{"compound": "B3 MgSe", "system": "+1.5% (111) biaxial strain", "method": "PBEsol+D3", "calculated smallest direct gap [eV]": 2.502, "measured": "unstrained MgSe (zinc blende, F-43m): band gap 4.05 eV (300 K)"}
{"compound": "NbO", "space_group": "Pm-3m", "system": "-0.5% uniaxial strain along [111]", "method": "LDA", "volume [Å³ per atom]": 12.0, "measured": "unstrained NbO (Pm-3m): volume 12.44 Å³/atom (diffraction)"}
{"compound": "Ca3AsClBr2", "space_group": "P4/mmm", "method": "SevenNet-0 (machine-learned potential)", "volume [Å³ per atom]": 29.4}
{"compound": "Ba3PCl3", "space_group": "Pm-3m", "method": "PBEsol", "bulk modulus [GPa]": 32}
{"compound": "PbGe4C", "space_group": "I-4m2", "system": "under an applied pressure of 3 GPa", "method": "PBEsol", "volume [Å³ per atom]": 20.4}
{"compound": "NaIn3P2Te2", "space_group": "P-4m2", "method": "HSE06", "remark": "without LO-TO splitting", "highest zone-center phonon [cm⁻¹]": 314}
{"compound": "Mg2Zn2STe3", "space_group": "Pmm2", "system": "+3% uniaxial deformation along [100], cell otherwise fixed", "method": "PBEsol", "remark": "doubtful", "static dielectric constant": 10.6}
{"compound": "GaSiO3", "space_group": "P-31m", "system": "shear strain of +1.5% between the [0001] and [11-20] directions", "method": "r²SCAN+D4", "static dielectric constant": 7.7}
{"compound": "InS", "space_group": "F-43m", "method": "HSE06+D3(BJ)", "remark": "doubtful: it includes the strain energy of another functional's geometry", "energy relative to the R-3m structure [meV/atom]": 445.5}
{"compound": "CuAlBr4", "space_group": "I-4", "method": "SOGGA", "formation energy [eV per atom]": -0.93}
{"compound": "Mg2AgGaTe4", "space_group": "I-42m", "system": "uniaxial strain ∥ [001]: +3%", "method": "PET-OMAD-S (machine-learned potential)", "lowest optical phonon at the zone centre (negative if imaginary) [cm⁻¹]": 45.03}
{"compound": "Zr2InAlC", "space_group": "P4/mmm", "method": "rMS-RPBEl", "volume [Å³ per atom]": 17.5}
{"compound": "PdTeO4", "space_group": "C2/c", "method": "PBEsol", "remark": "without LO-TO splitting", "highest zone-center phonon [cm⁻¹]": 673}
{"compound": "Al5AgSe8", "space_group": "F-43m", "method": "PBEsol", "highest zone-centre vibration of the computed cell [cm⁻¹]": 381.6, "Poisson's ratio (Hill average)": 0.339, "longitudinal speed of sound in a polycrystal [km/s]": 4.744, "transverse speed of sound in a polycrystal [km/s]": 2.343, "elastic Debye temperature [K]": 281.3}
{"compound": "Zr2GeAsTe2", "space_group": "P-4m2", "method": "rVV10", "formation energy [eV per atom]": -0.75}
{"compound": "Ba4GeP", "space_group": "P4/mmm", "system": "shear strain of +3.6% between the [110] and [001] directions", "method": "HISS", "calculated band gap [eV]": 0.00}